First-principles data

r²SCAN+D3(BJ)-ATM gives Sr3TiSn2O9 (P-3m1) a hole eff. mass (directional harmonic avg.) of 1.092 m_0 and a frequency of the highest optical mode at Γ in the computed cell of 841.8 cm-1. optB86b-vdW gives Pb₃SnSTe₃ (#160) a hole eff. mass (directional harmonic avg.) of 0.125 m_0. DFT (PBEsol) predicts that Ba₄BiTe₂I (#139) has a hole eff. mass (directional harmonic avg.) of 0.283 m_0, a Hill shear modulus of 15.56 GPa, a Young's modulus (Voigt–Reuss–Hill average) of 39.37 GPa, a single-crystal elastic constant C11 of 72.95 GPa and a single-crystal elastic constant C12 of 7.10 GPa. DFT (PBEsol) predicts that KLiTe (#187) (remark: doubtful) has a hole eff. mass (directional harmonic avg.) of 0.722 m_0. v2-sregTM gives CsRbNa₂TiTe₄ (#3) a hole eff. mass (directional harmonic avg.) of 0.971 m_0. Experiment gives YNiBi (F-43m) at ambient pressure a hole mass of 0.4 m_e (powder, 300 K, density-of-states mass from Seebeck and Hall data). WC gives half-Heusler YNiBi (at 8 GPa) (remark: doubtful: the gap is so narrow that the bands may be inverted) a hole eff. mass (directional harmonic avg.) of 0.227 m_0. DFT (r2SCAN) gives K₄IBrCl₂F₄ (#38) a hole eff. mass (directional harmonic avg.) of 1.646 m_0, a frequency of the highest optical mode at Γ in the computed cell of 358.3 cm-1 and a mixing enthalpy with respect to I4mm K₂BrClF₂ and I4mm K₂IClF₂ of -2.055 meV atom⁻¹. rMS-RPBEl gives Cd₃In₂GaP₃Se₃ (#8) a hole eff. mass (directional harmonic avg.) of 0.163 m_0 and a mixing enthalpy with respect to R3m CdInPSe and R3m CdGaPSe of -2.138 meV atom⁻¹. DFT (PBEsol) predicts that Ti₄Pt₄In₂BiSb (#82) has a hole eff. mass (directional harmonic avg.) of 0.761 m_0, a Hill shear modulus of 52.34 GPa, a Young's modulus (Voigt–Reuss–Hill average) of 139.8 GPa, a frequency of the highest optical mode at Γ in the computed cell of 257.9 cm-1, a mixing enthalpy with respect to I4̄2d Ti₂Pt₂InSb and I4̄2d Ti₂Pt₂InBi of 0.698 meV atom⁻¹ and a Poisson's ratio (Hill) of 0.336. DFT (LDA) gives MgWO4 (I41/a) (remark: doubtful) a hole eff. mass (directional harmonic avg.) of 1.752 m_0. r²SCAN+D3(BJ) gives KLaGe₂O₆ (#44) (remark: doubtful) a hole eff. mass (directional harmonic avg.) of 1.106 m_0. r²SCAN-L predicts that KNa₂VSe₄ (#121) has a hole eff. mass (directional harmonic avg.) of 1.106 m_0. optB86b-vdW gives Ba₂AuO₂F (#166) (remark: doubtful) a hole eff. mass (directional harmonic avg.) of 3.851 m_0. DFT (r2SCAN) gives InGa5NP4As (R3) a hole eff. mass (directional harmonic avg.) of 0.241 m_0, a frequency of the highest optical mode at Γ in the computed cell of 508.4 cm-1 and a mixing enthalpy with respect to R3 In₆NP₄As and R3 Ga₆NP₄As of 2.598 meV atom⁻¹. DFT (PBEsol) predicts that BeZn₃SeTe₃ (#25) (remark: doubtful) has a hole eff. mass (directional harmonic avg.) of 0.418 m_0. SG4 gives La₃O₄At (#123) (remark: doubtful) a hole eff. mass (directional harmonic avg.) of 2.284 m_0. r²SCAN+rVV10+SOC gives KBi₂NbO₆ (#12) a hole eff. mass (directional harmonic avg.) of 2.273 m_0. DFT (PBEsol) predicts that BeCd₂ZnS₄ (#160) has a hole eff. mass (directional harmonic avg.) of 0.434 m_0, a Hill shear modulus of 23.85 GPa, a Young's modulus (Voigt–Reuss–Hill average) of 64.19 GPa, a single-crystal elastic constant C11 of 96.92 GPa and a single-crystal elastic constant C12 of 48.36 GPa. HISS gives NaLiHgSiSe₄ (#82) a hole eff. mass (directional harmonic avg.) of 1.107 m_0, a Hill shear modulus of 12.02 GPa, a Young's modulus (Voigt–Reuss–Hill average) of 32.58 GPa, a frequency of the highest optical mode at Γ in the computed cell of 454.1 cm-1, a mixing enthalpy with respect to I4̄2m Li₂HgSiSe₄ and I4̄2m Na₂HgSiSe₄ of 12.47 meV atom⁻¹ and a Poisson's ratio (Hill) of 0.355. DFT (r2SCAN) predicts that CdZn₃Se₂STe (#8) (remark: doubtful) has a hole eff. mass (directional harmonic avg.) of 0.333 m_0. DFT (PBEsol) gives CsKH₂S₂ (#6) (remark: doubtful) a hole eff. mass (directional harmonic avg.) of 0.934 m_0. DFT (PBEsol) predicts that Ba3HfSn2O9 (P-3m1) (remark: doubtful) has a hole eff. mass (directional harmonic avg.) of 1.091 m_0. DFT (PBEsol) predicts that Cs2Rb2MgCd3P4 (Fmm2) has a hole eff. mass (directional harmonic avg.) of 0.528 m_0, a Hill shear modulus of 16.28 GPa, a Young's modulus (Voigt–Reuss–Hill average) of 39.66 GPa, a frequency of the highest optical mode at Γ in the computed cell of 278.7 cm-1, a mixing enthalpy with respect to P4mm CsRbMg₂P₂ and P4mm CsRbCd₂P₂ of -5.475 meV atom⁻¹ and a Poisson's ratio (Hill) of 0.218. DFT (r2SCAN) predicts that PbPo (F-43m) has a hole eff. mass (directional harmonic avg.) of 0.347 m_0. DFT (r2SCAN) predicts that CdGa₄Sb₄Se (#160) has a hole eff. mass (directional harmonic avg.) of 0.069 m_0. mBEEF gives CsKS (#166) a hole eff. mass (directional harmonic avg.) of 3.780 m_0. DFT (LDA) predicts that Ca₂AlTaO₆ (#225) has a hole eff. mass (directional harmonic avg.) of 1.095 m_0. DFT (PBEsol) gives Ca₂BiSbO₆ (#146) (remark: doubtful) a hole eff. mass (directional harmonic avg.) of 2.541 m_0. rev-vdW-DF2 predicts that TlIn₃Br₄ (#65) (remark: doubtful) has a hole eff. mass (directional harmonic avg.) of 0.289 m_0. DFT (r2SCAN) predicts that MgGa2Se3Te (P1) has a hole eff. mass (directional harmonic avg.) of 0.441 m_0. DFT (r2SCAN) predicts that In₅AlP₆ (#146) has a hole eff. mass (directional harmonic avg.) of 0.264 m_0. DFT (r2SCAN) predicts that MgCdZn₂O₄ (#65) (remark: doubtful) has a hole eff. mass (directional harmonic avg.) of 0.820 m_0.